Computed values

formula; space group; case; method; remark; compression modulus [GPa]; expt.
AuGa2Re; Pmma, orthorhombic; -; PET-OMat-S (machine-learned potential); -; 131; -
Cu3MnNi2Pd2; P4/mmm, tetragonal; superlattice with 2/2 periodicity; PET-OMat-S (machine-learned potential); not the ground state; 142; -
wurtzite SZn; P63mc, hexagonal; -; hybrid DFT (HSE06); -; 75; bulk modulus 76.4 GPa (single crystal)
Hg2SeS; P-4m2; 3 + 3 superlattice; DFT (PBEsol); -; 55; -